Calculated properties

TiVIr6 in P-6m2, hexagonal
functional: r2SCAN
volume: 14.0 Å³/atom

Ba3Ge2Si2 in Immm, orthorhombic, P = 6 GPa
functional: r2SCAN
volume: 26.2 Å³/atom

tantalum monophosphide in Cmcm, orthorhombic, under biaxial strain of -2% in the (001) plane
functional: r2SCAN
volume: 14.9 Å³/atom

Sr2RuS4 in I4/mmm, tetragonal, P = 4 GPa
functional: PET-MAD-S 1.6 (machine-learned potential)
volume: 21.7 Å³/atom

MgGa2SiAs4 in Ama2, orthorhombic
functional: PET-OMAD-S (machine-learned potential)
volume: 23.2 Å³/atom

LiAlO2 in P63/mmc
functional: PBEsol+D3
volume: 9.8 Å³/atom
observed: LiAlO2 (P41212): volume 10.52 Å³/atom (diffraction)

elemental fluorine in R-3m, rhombohedral, P = 6 GPa
functional: rVV10
remark: doubtful: two programs disagree under rVV10
volume: 10.9 Å³/atom

Ta2MoCoIr2Si3 in Amm2
functional: PBEsol
volume: 13.9 Å³/atom